DFT results

NaMgBO3 [C2/c, No. 15] | DFT-r2SCAN | lattice constant a: 4.994 Å | lattice constant b: 8.799 Å | lattice constant c: 5.496 Å [expt.: a = 5.013, b = 8.801, c = 5.528 Å (295 K, powder X-ray diffraction, on the paper's own axes)]
TiSiN2O [Cc, No. 9], (010) face, film 5.8 angstroms in thickness | MACE-MPA-0+D3(BJ) (machine-learned potential) | surface energy: 1.56 J/m2